formula; space group; case; theory; remark; result; measured
CaAg2In; P4/mmm, no. 123; -; r²SCAN; -; enthalpy of formation -0.21 eV per atom; -
Be8SeO7; P3m1; -; r²SCAN; -; "crystal density 3.404 g/cm3; mean distance to the closest neighbouring atom 1.687 Å; a-axis lattice constant 5.696 Å; unit-cell edge length c 4.566 Å; average distance d_avg from O to the 4 nearest atoms 1.700 Å; average distance d_avg from Se to the 4 nearest atoms 2.044 Å"; -
hexagonal close-packed Al; -; -; HSE06; -; volume per atom 16.4 A^3/atom; Al (Fm-3m): volume = 16.60 Å³/atom (diffraction)
SrIrRhSe6; P312, no. 149; -; HISS; without LO-TO splitting; highest optical phonon frequency at Γ 227 cm^-1; -
Li2O; Pnma; +1% uniaxial strain along [010]; r²SCAN; -; "strain energy per atom 0.378 meV atom⁻¹; longitudinal stress in uniaxial tension (+) or compression (−) 1.583 GPa"; -
Sb2S2Se; R-3m, no. 166; -2.25% biaxial strain in the (0001) plane, other dimensions held; HSE06+D3; doubtful; strain energy per atom 10.51 meV atom⁻¹; -
BeZn3S4; P-43m, no. 215; -; r²SCAN; -; CBM effective mass 0.25 m_e; -
NbS2; R-3m; -0.5% biaxial strain in the (0001) plane; r2SCAN+D3(BJ); -; strain perpendicular to the (0001) plane 0.187 %; -